Rb2TlBr3 (#71), on the lattice of K2TlBr3
functional: PET-OMat-S (machine-learned potential)
compression modulus: 20 GPa

Pd10Au2SeS (I4/mmm), +1% uniaxial strain along [001]
functional: mTASK
computed energy gap: 0.0 eV

Mg2ZrRh4Ge (#123)
functional: PBEsol
enthalpy of formation: -0.7 eV/atom

TiRhCu (#63)
functional: PBEsol
mean atomic volume: 13 Å³/atom

Ba3RuO5 (Immm)
functional: MS-PBEl
remark: doubtful: it includes the strain energy of another functional's geometry
enthalpy of formation: -2.1 eV/atom

CFN (#107), at 2 GPa
functional: HSE06+D3
computed Eg^dir: 8.025 eV
median photon energy hν for optical transitions: 11.26 eV

SrZnSi2O6 (R-3)
functional: HSE06
me*: 0.53 mₑ

Li2BaSiO4 (I-42m), on the lattice of Li2BaGeO4
functional: MACE-MPA-0 (machine-learned potential)
VRH shear modulus G: 28.45 GPa
Hill Young's modulus EH: 73.96 GPa
elastic stiffness constant C11: 103.8 GPa
elastic stiffness constant C12: 57.01 GPa
elastic stiffness constant C13: 37.95 GPa
elastic stiffness constant C33: 87.26 GPa

kesterite CZGeS
functional: PBEsol
hole effective mass (harmonic mean over directions): 0.316 mₑ
VRH shear modulus G: 36.93 GPa
Hill Young's modulus EH: 96.89 GPa
elastic stiffness constant C11: 116.2 GPa
elastic stiffness constant C12: 70.13 GPa

MnFeCo20Pd2 (Amm2)
functional: PBEsol
remark: doubtful: the cells may be in different spin or electronic states, so their differences needn't come from the stated change
DOS within ~0.4 eV of EF: 1.161 states/eV per atom
DOS spin polarization near EF: -31.25 %
highest spin magnetic moment among all atomic sites: 2.295 Bohr magnetons

ZrSi3C2Ge2 (P-4m2)
functional: PET-MAD-S 1.6 (machine-learned potential)
mean atomic volume: 15 Å³/atom

tantalum(IV) oxide (TaO2) (#88)
functional: HSEsol
mean atomic volume: 11 Å³/atom
experimental value: volume 11.31 Å³/atom (diffraction)